LiSmS2 (Fd-3m) / v2-sregTM / max. atomic spin moment m_s 5.007 μB
CuF₆Sr₂ (Cmce), +1% strain applied along the [100] axis / hybrid DFT (HSE06) / max. atomic spin moment m_s 0.804 μB
O₈Ta₂TiY (P2) / HSEsol / max. atomic spin moment m_s 0.875 μB
FeGeO₂ (Cm) / rev-vdW-DF2 / max. atomic spin moment m_s 3.124 μB
HgNi₂O₄ (Fd-3m) / PBE+U / max. atomic spin moment m_s 1.500 μB
CrF₆Ni (R-3), (0001) plane strained biaxially by -1% / DFT (PBEsol) / max. atomic spin moment m_s 1.772 μB / strain energy per atom 0.392 meV per atom / half-trace of the in-plane stress tensor (compression negative) -0.561 GPa
V2Sn3Se10 (P-3m1), at 8 GPa / M06-SX / max. atomic spin moment m_s 1.472 μB
KCr2F7 (Cmmm), on the lattice of KTi2F7 / MGGAC / max. atomic spin moment m_s 2.840 μB
Br₃Pr (Cmcm) / HSE06+D3(BJ) / max. atomic spin moment m_s 1.912 μB
Co₂CrGaO₆ (R3), (0001) plane strained biaxially by -1.6% / vdW-DF-C09 / max. atomic spin moment m_s 2.403 μB
H₃Np (P-3m1), (0001) plane strained biaxially by +1.2% / DFT (PBEsol) (remark: doubtful: the result may have an error that comes from the set-up or the analysis) / max. atomic spin moment m_s 2.769 μB
CaCr2Ga9 (P6/mmm) / DFT (PBE) / max. atomic spin moment m_s 1.340 μB
CaGdIrPt (Amm2) / hybrid DFT (HSE06) / max. atomic spin moment m_s 6.908 μB
BFe (Pnma), parallel spin alignment / MS1 / max. atomic spin moment m_s 1.291 μB [experiment: BFe (Pnma): ordered moment = 1.1 μB (for Fe, 4 K, magnetisation)]
O₄TiV (I4₁md), +1% strain applied along the [100] axis / hybrid DFT (HSE06) / max. atomic spin moment m_s 1.006 μB
AuBiEu (P6₃/mmc) / PBEsol+SOC / max. atomic spin moment m_s 6.549 μB / largest magnitude of the atomic orbital moment μ_L 0.288 μB
Ca₂O₄V (Pbam), ferromagnetic order / r²SCAN+SOC / max. atomic spin moment m_s 1.010 μB / largest magnitude of the atomic orbital moment μ_L 0.014 μB
F₆MgMn (Fm-3m), up-up-down-down antiferromagnetic order / DFT (r2SCAN) / max. atomic spin moment m_s 2.401 μB / ΔE vs. the calculation with initially parallel spins -1.677 meV per Mn atom
CuNpOP (P4/nmm), +2.4% strain applied along the [001] axis / hybrid DFT (HSE06) / max. atomic spin moment m_s 3.076 μB
α-Mn₂O₃ (Ia-3) / vdW-DF-C09 / max. atomic spin moment m_s 3.781 μB [experiment: Mn2O3 (Pbca): ordered moment = 4.2 μB (for Mn, 2 K, neutron powder diffraction)]
CrI₆LiRb₂ (P-3m1) / DFT (r2SCAN) / max. atomic spin moment m_s 3.199 μB
KLiMnCl6 (P312) / SCAN+rVV10 / max. atomic spin moment m_s 2.940 μB
Ba2CuSi2O7 (P-421m), at 6 GPa / r²SCAN+rVV10 / max. atomic spin moment m_s 0.700 μB
Cl₇FeS (P1) / rev-vdW-DF2 / max. atomic spin moment m_s 3.684 μB